[MACE-MPA-0+D3(BJ) (machine-learned potential)] LiCuAg6O4 (C2): bulk modulus = 91 GPa
[DFT (PBE)] LuNiBi (F-43m), on the lattice of LuNiSb: bulk modulus = 112 GPa
[DFT (PBEsol)] FePtNi6 (Fm-3m): bulk modulus = 230 GPa
[DFT (r2SCAN)] Sc4InN5 (Immm): bulk modulus = 207 GPa
[PBE+D3(BJ)] magnesium tin nitride (P3m1), constrained to the MgGeN2 lattice: bulk modulus = 221 GPa
[DFT (PBE)] ordered InP0.25As0.75 (R3m): bulk modulus = 51 GPa
[DFT (PBEsol)] YMnC (P4/nmm): bulk modulus = 110 GPa
[PET-OMAD-S (machine-learned potential)] ordered Ag3Zn0.5Mg0.5 (P4/mmm): bulk modulus = 100 GPa
[DFT-LDA] beta-tin nitride: bulk modulus = 130 GPa; vs experimental value: Sn3N4 (γ, spinel, Fd-3m): bulk modulus = 149 GPa (equation of state)
[DFT (r2SCAN)] ω-zirconium: bulk modulus = 98 GPa; vs experimental value: bulk modulus = 104 GPa (ultrasonic interferometry at 6.9-10.9 GPa)
[DFT (r2SCAN)] In2GaAlS6 (P-6m2): bulk modulus = 85 GPa
[PET-OMAD-S (machine-learned potential)] Ti4B3C (Pm): bulk modulus = 205 GPa